Simulation summary

Sr3Cr2O5Br2 (I4/mmm) was studied in MACE-MPA-0 (machine-learned potential), where its V/N equals 18 A^3/atom.
Cd₂SSe (P3m1, no. 156) (same cell size and shape as Hg₂SSe) was studied in DFT (PBE), where its C33 equals 73.24 GPa, its C44 equals 14.12 GPa, its Poisson's ratio (Hill) equals 0.327, its aggregate compressional wave velocity V_P equals 3.631 km s⁻¹, its transverse acoustic velocity v_T in polycrystalline form equals 1.842 km s⁻¹ and its Debye characteristic temperature from elastic data equals 200.2 K.
Al₂CoCuRu₂ (P4/mmm, no. 123) (same cell size and shape as Ru₂IrCuAl₂) was studied in DFT (PBE) (remark: doubtful), where its c-axis Drude plasma frequency equals 2.988 eV.
MnNb₂O₆ (P4₂/mnm, no. 136) (+1.6% uniaxial deformation along [110], cell otherwise fixed) was studied in CHGNet 0.3.0 (machine-learned potential), where its E_strain equals 2.388 meV per atom and its stress along the uniaxial loading direction (positive for tension) equals 3.899 GPa.
MnSn (P4/mmm) was studied in DFT (PBE), where its net magnetization equals 1.7 μB/atom.
N₁₁Si₆Y₃ (P4bm, no. 100) (+1.5% isotropic strain within the (001) plane) was studied in DFT (PBEsol), where its theoretical smallest direct gap equals 3.051 eV.
Within MEAM (force field), CoMn (R3̄m, no. 166) is found to have a V/N of 12 A^3/atom.
Within r2SCAN+D3(BJ), AuO2F6 (P-1) (-3% uniaxial strain along [100], other dimensions held) is found to have an E_strain of 2.821 meV per atom and a stress along the uniaxial loading direction (positive for tension) of -1.385 GPa.
S₂W (P6₃/mmc, no. 194) (-1% isotropic strain within the (0001) plane) was studied in PET-OMat-S+D3(BJ) (machine-learned potential), where its E_strain equals 3.053 meV per atom and its mean in-plane stress σ_∥ (positive = tensile) equals -2.833 GPa.
Within PET-MAD-S 1.6 (machine-learned potential), Mg₂SSe₃Zn₂ (P3m1, no. 156) (under biaxial strain of +1% in the (0001) plane, other dimensions fixed) is found to have an E_strain of 1.896 meV per atom and a mean in-plane stress σ_∥ (positive = tensile) of 1.259 GPa.
AlF₃ (Pm3̄m, no. 221) was studied in BLYP, where its effective mass of electrons equals 0.88 m_0.
Within DFT (PBEsol), cubic perovskite O₃PbSn (Pm3̄m, no. 221) is found to have a B_0 of 141 GPa.
Within PET-OMat-S (machine-learned potential), Sr2PdZnSi6 (Cm) is found to have a V/N of 19 A^3/atom.
Al₉Co₃Sm₂ (Cmcm, no. 63) was studied in DFT (PBE), where its V/N equals 16 A^3/atom.
Al₂AsP (P3m1, no. 156) (+2.4% isotropic strain within the (0001) plane) was studied in DFT (PBE), where its (0001) out-of-plane strain equals -1.051 %.
Within DFT (PBEsol), Cs₂O₃Pb (Cmcm, no. 63) (+3% isotropic strain within the (001) plane) is found to have a cell length a of 11.61 Å, a cell length b of 7.991 Å, a unit cell dimension c of 5.997 Å, a crystal density of 6.221 g/cc, an average distance from each atom to its closest neighbor of 2.428 Å and a shortest Pb–neighbor distance in the first coordination shell of 2.059 Å.
wurtzite GaAs (P63mc) (-2.4% uniaxial strain along [1-100]) was studied in Tersoff (force field), where its lowest ω_opt(Γ) (< 0 if imaginary) equals 92.21 1/cm.
Within GLLB-SC, ScGe2SbTe5 (P3m1) (+3% biaxial strain in the (0001) plane, other dimensions held) is found to have a theoretical smallest direct gap of 0.840 eV.
GeO₄Si (Cc, no. 9) was studied in r2SCAN meta-GGA, where its mean distance d_avg of the 4 nearest atoms from the Ge site equals 1.734 Å.
MoN₃W₂ (Amm2, no. 38) was studied in r2SCAN meta-GGA, where its cell length a equals 2.878 Å, its cell length b equals 2.862 Å, its unit cell dimension c equals 14.88 Å, its crystal density equals 13.70 g/cc, its average distance from each atom to its closest neighbor equals 2.179 Å and its shortest Mo–neighbor distance in the first coordination shell equals 2.197 Å.
AlGaN₂ (Cm, no. 8) was studied in DFT (PBE), where its V/N equals 11 A^3/atom.
Within DFT (PBE), PtAgIr3 (R3m) is found to have a V/N of 15 A^3/atom.
Within DFT (PBE), MoO₆Pb₂Ti (Fm3̄m, no. 225) (remark: doubtful) is found to have a largest on-site spin moment of 0.468 μB.
Within PBE+U, GeNaNiO₄ (P2₁2₁2₁, no. 19) is found to have a net magnetization of 0.0 μB/atom.
PbRu2SnO6 (P4/mmm) was studied in DFT-LDA, where its theoretical bandgap equals 0.0 eV.
In the lab, Co2O4Si (Pnma) shows a volume of 10.57 Å³/atom (diffraction). Within MACE-MPA-0 (machine-learned potential), spinel Co₂O₄Si is found to have a V/N of 10 A^3/atom.
Within DFT (PBEsol), CoPtW₂ (Pmm2, no. 25) (pressure: 4 GPa) is found to have a V/N of 14 A^3/atom.
Within r2SCAN meta-GGA, V7WCN5 (Amm2) (+3.6% shear strain between [100] and [010]) is found to have a theoretical bandgap of 0.0 eV.
Within DFT (PBEsol), BiNbTe₄ (Imma, no. 74) (-1% isotropic strain within the (010) plane) is found to have a V/N of 32 A^3/atom.
Within PET-OMAD-S (machine-learned potential), Br₃CsCu₂ (Cmcm, no. 63) (ε_[010] = +0.5%, uniaxial) is found to have an E_strain of 0.018 meV per atom and a stress along the uniaxial loading direction (positive for tension) of 0.041 GPa.
Within DFT (PBEsol), HfWO4 (Pc) (remark: doubtful: it includes the strain energy of another functional's geometry) is found to have a formation enthalpy of -2.6 eV/atom.
Mn₅P₃Si (C2/c, no. 15) was studied in DFT (PBE), where its largest on-site spin moment equals 2.310 μB.